Simulation summary

At the DFT-LDA level, h-BN in P63/mmc, hexagonal (+2.4% biaxial strain in the (0001) plane, other dimensions held) shows a total energy per atom referenced to zero strain of 34.21 meV per atom and a mean in-plane stress σ_∥ (positive = tensile) of 25.42 GPa.
At the SevenNet-0 (machine-learned potential) level, Ru2NF2Cl in Pmmm, orthorhombic (remark: doubtful: it relaxed to a cell whose proportions differ from the given one's by over 8%) shows a softest optical mode frequency at q = 0 (negative if unstable) of -383.3 cm-1.
According to PET-OMat-S (machine-learned potential), CoCu2Sn in P-6m2, hexagonal (remark: not the ground state) has a softest optical mode frequency at q = 0 (negative if unstable) of 103.7 cm-1.
At the PBE+D3(BJ) level, B2NP in P-6m2, hexagonal (at 1 GPa) shows a mean atomic volume of 12.6 A^3/atom.
At the PET-OMat-S (machine-learned potential) level, CrSBr in Pmmn, orthorhombic (remark: doubtful: it includes the strain energy of another functional's geometry) shows an E_form of -0.83 eV atom⁻¹.
At the DFT (PBEsol) level, In2NAs in P3m1, trigonal shows a crystal density of 6.218 g/cm^3, an average distance from each atom to its closest neighbor of 2.290 angstrom, an a-axis length of 3.864 angstrom, a lattice parameter c of 6.578 angstrom and a mean distance between the In site and its first-shell neighbors of 2.262 angstrom.
At the DFT (PBEsol) level, CoAl4 in Ccce, orthorhombic shows a calculated bandgap of 0.00 eV.
According to DFT (PBEsol), PtNi3GeSi in P3m1, trigonal has a mean atomic volume of 11.9 A^3/atom.
At the optB88-vdW level, Ga2NP in P3m1, trigonal (remark: without LO-TO splitting) shows a maximum zone-center phonon frequency (no LO-TO splitting) of 530 cm-1.
At the LAK level, rock-salt SnS in Fm-3m, cubic shows a mean atomic volume of 26.4 A^3/atom. Measurements on it find a volume of 24.39 Å³/atom (diffraction).
At the MACE-MPA-0 (machine-learned potential) level, GeSi2O6 in C222, orthorhombic (+3.6% biaxial strain in the (100) plane) shows a total energy per atom referenced to zero strain of 20.85 meV per atom and a mean in-plane stress σ_∥ (positive = tensile) of 6.144 GPa.
At the GFN1-xTB (tight binding) level, GeSi3C in R3m, rhombohedral (+3.6% biaxial strain in the (0001) plane) shows a mean atomic volume of 19.2 A^3/atom.
At the r2SCAN meta-GGA level, ZnTe in P6422, hexagonal shows a mean atomic volume of 25.7 A^3/atom. When ZnTe (F-43m) is measured, the volume is 28.08 Å³/atom (diffraction).
At the RPBE level, Sr2ZrNbO6 in P4/mmm shows an electronic density of states near the Fermi level (within about 0.2 eV) of 0.260 states/eV per atom.
According to r2SCAN meta-GGA, GeSiS2Se2 in P1, triclinic (P1 order with 58% unlike pairs) has an average electron effective mass of 0.80 m_0.
According to DFT (PBEsol), TiVSi4 in Amm2, orthorhombic (+3.6% biaxial strain in the (001) plane) has an electronic density of states near the Fermi level (within about 0.2 eV) of 0.538 states/eV per atom, a total energy per atom referenced to zero strain of 34.82 meV per atom and a mean in-plane stress σ_∥ (positive = tensile) of 11.20 GPa.